La$_{3}$InS$_{6}$ (space group P2$_{1}$2$_{1}$2, #18) / r2SCAN / volume: 24.4 Å³ per atom [experiment: volume 24.05 Å³/atom (diffraction)]
Mg$_{12}$Zn$_{7}$Al$_{2}$ (space group P3, #143) / r2SCAN / volume: 18.5 Å³ per atom
Zn5SnS6 (space group C2/m) / r2SCAN+rVV10 / volume: 20.5 Å³ per atom
Be$_{5}$Ge$_{2}$Si$_{3}$N$_{10}$ (space group Pna2$_{1}$, #33) / r2SCAN / volume: 8.7 Å³ per atom
TlHg3TiTa3O14 (space group R-3m) / r2SCAN+rVV10 / volume: 12.7 Å³ per atom
lithium borocarbide (space group I4/mcm, #140) / r2SCAN+rVV10 / volume: 8.8 Å³ per atom
KSiB$_{3}$ (space group R$\bar{3}$m, #166) / r2SCAN+rVV10 / volume: 12.8 Å³ per atom
Ni$_{2}$GaGe$_{2}$ (space group P3m1, #156) / r2SCAN / volume: 14.0 Å³ per atom
NaCu6O8 (space group Pmn21) / r2SCAN / volume: 11.2 Å³ per atom
Hg4Ti6Ta4O25 (space group P-1) / r2SCAN+U / volume: 12.7 Å³ per atom
Ba$_{2}$Sc$_{2}$GeO$_{3}$ (space group P4/nmm, #129) / r2SCAN / volume: 20.0 Å³ per atom
TaMn$_{6}$RuAs$_{2}$ (space group P4mm, #99) / r2SCAN / volume: 14.7 Å³ per atom
ZrCu$_{2}$Si$_{2}$ (space group I4/mmm, #139) / r2SCAN / volume: 14.2 Å³ per atom
ScFe$_{6}$In$_{2}$Sn$_{4}$ (space group P6/mmm, #191) / r2SCAN / volume: 17.1 Å³ per atom
Mg$_{20}$BeSe$_{20}$S (space group P1, #1) / HSEsol / volume: 25.2 Å³ per atom
ZrRh2Pd2 (space group Cmmm) / r2SCAN / volume: 15.4 Å³ per atom
aluminium metaborate (space group P6$_{3}$/mmc, #194) / r2SCAN+rVV10 / volume: 11.3 Å³ per atom
CaYO2 (space group R-3m) / r2SCAN / volume: 16.7 Å³ per atom
TlSr$_{2}$AlO$_{5}$ (space group Ima2, #46) / HSE06 / volume: 14.8 Å³ per atom
HfB4O8 (space group Pnma) / HSE06 / volume: 8.2 Å³ per atom
Zn$_{4}$TeO$_{7}$ (space group F$\bar{4}$3m, #216) / r2SCAN / volume: 13.1 Å³ per atom
sodium strontium orthoborate (space group P2$_{1}$/c, #14) / r2SCAN / volume: 12.1 Å³ per atom
Sr$_{4}$Ir$_{2}$O$_{9}$ (space group P321, #150) / r2SCAN / volume: 14.6 Å³ per atom
BaV8O21 (space group P-1) / r2SCAN / volume: 13.3 Å³ per atom